formula  symmetry  case  functional  average volume per atom [Å^3/atom]  experimental value
GeBi₂Ga₂Se₇  P3̄m1  -  rVV10  25.9  -
zinc-blende gallium antimonide  -  ε_[111] = +1.5%, uniaxial  PBEsol  28.8  -
InAl₂As₂Sb  Imm2  -  LDA  25.8  -
Sn₃Pb₉Si₄  P3m1  -  PBEsol  33.7  -
Ti₂HfCN₂  P3m1  -  PET-OMAD-S (machine-learned potential)  10.3  -
ordered W₀.₅Mo₀.₅O₃  P4cc  -  PBEsol  13.5  -
Zn2SSe  P4/mmm  -  LDA  16.6  -
Ni₄In  P6̄m2  -  PBEsol  12.6  -
zinc-blende indium(III) arsenide  F4̄3m  ε_biax = -1.6% in the (001) plane  LDA  27.0  unstrained InAs (F-43m): volume 27.79 Å³/atom (diffraction)
ordered NiAs₀.₅Sb₀.₅  P6̄m2  at p = 2 GPa  PBE+D2  15.4  -
AgZrS₂  R3m  -  revPBE  20.2  -
ZrPbSi₂O₈  Pmmm  -  PBE  11.1  -
TiMn₅O₈  C2/m  -  PBE+U  12.0  -
rock-salt GeSe  Fm-3m  -  PBEsol  21.5  GeSe (Pnma): volume 22.57 Å³/atom (diffraction)
Ga3PAs2  P63mc  -  PBE  23.0  -
ordered Sn₀.₅Ge₀.₅Te₂  Cmc2₁  -  LDA  29.5  -